Formula; Space group; Case; Theory; Remark; Result; experiment
ScInBi2O6; R3; +6.75% shear strain between [0001] and [11-20]; DFT (r2SCAN); doubtful; direction-averaged hole mass m_h (harmonic mean) 2.932 m_0; -
CrTaS4; -; sheet; DFT (r2SCAN); not the ground state; vacuum work function 5.9 eV; -
Li8HfO6; R-3; +1.5% biaxial strain in the (0001) plane; DFT (PBEsol); -; atomic volume 9 Å3/atom; -
TaTi4N5; P-6m2; -; MS2; -; calculated bandgap energy 0.0 eV; -
Ni3Sn4; C2/m; -; MACE-MPA-0 (machine-learned potential); -; atomic volume 18 Å3/atom; volume = 17.86 Å³/atom (diffraction)
ordered Mg0.5Zn0.5Se; Pmn2_1; -; PET-OMat-S (machine-learned potential); -; formation energy from the elements -1.0 eV per atom; -
PtNi3Al4; R3; at 6 GPa; DFT (PBEsol); -; atomic volume 12 Å3/atom; -
6H-SiC; P6_3mc; +2% biaxial strain in the (10-10) plane, other dimensions held; HSE06@PBE; -; calculated bandgap energy 2.7 eV; unstrained SiC (6H, P63mc): band gap = 2.86 eV (300 K)
AgHgVF6; P-31c; -; PBE+U; -; formation energy from the elements -2.2 eV per atom; -
ordered Cd0.5Zn0.5Te; P3m1; -1.5% uniaxial strain along [11-20]; PET-MAD-S 1.6 (machine-learned potential); -; lowest q = 0 optical phonon frequency ν_opt (minus sign if imaginary) 34.38 1/cm; -
MgCd3Hg3Te7; R3m; +1% biaxial strain in the (0001) plane; DFT (PBEsol); -; lattice strain Δd/d_0 of the (0001) planes -0.842 %; -
rock-salt HfN; -; -; DFT (r2SCAN); doubtful: the pseudopotential, basis or grid may have caused an error; formation energy from the elements -2.0 eV per atom; formation enthalpy = -369.4 kJ/mol (NaCl type)
Mo4S5Te3; Pm; +1% uniaxial strain along [010]; PET-MAD-S 1.6+D3(BJ) (machine-learned potential); -; atomic volume 21 Å3/atom; -
HfMo2N3; C2/m; C2/m order with 33% unlike pairs; DFT (PBEsol); -; "lattice parameter a 12.49 Å; b-axis lattice constant 2.919 Å; unit-cell edge length c 7.563 Å; density 10.99 g/cm³; avg. NN distance r_NN 2.173 Å; conventional unit cell angle β 115.3 °"; -
In2GaAlO6; P-6m2; -2.25% biaxial strain in the (0001) plane, other dimensions held; PBE+D3; -; CBM effective mass 0.26 m_0; -
Pb2ZrTiO6; P4mm; -; DFT (PBEsol); -; formation energy from the elements -2.5 eV per atom; -
VW2MoS8; P3m1; -; PBE+D3(BJ); -; formation energy from the elements -1.0 eV per atom; -
rhombohedral Sb2Se3; R-3m; -; r2SCAN+D4; -; calculated E_g^dir 0.200 eV; Sb2Se3 (phase not stated): smallest direct gap = 1.17 eV (polycrystal, stoichiometric)
SrInMnO4; I4mm; -; DFT (PBEsol); not the ground state; "DOS within ~0.2 eV of E_F 0.306 states/eV per atom; spin polarisation in the vicinity of the Fermi level -30.02 %; highest spin moment of any atom 3.027 Bohr magnetons"; -
MoSnSe4; -; free-standing 2D crystal; WC; -; calculated bandgap energy 0.0 eV; -
WS3; P6/mmm; -; vdW-DF-C09; doubtful: it includes the strain energy of another functional's geometry; energy relative to the P4/nmm phase -6.79 meV/atom; -
Fe2Co3Ni3; P4mm; +1% uniaxial strain along [001]; MACE-MPA-0 (machine-learned potential); -; "ΔE vs. the undeformed cell 0.463 meV/atom; uniaxial stress (tension positive) 1.355 GPa"; -
ordered Si0.5Sn0.5; R3m; -; DFT (PBE); -; atomic volume 28 Å3/atom; -
wurtzite SiGe; P63mc; -3% uniaxial strain along [11-20]; vdW-DF-C09; -; atomic volume 21 Å3/atom; -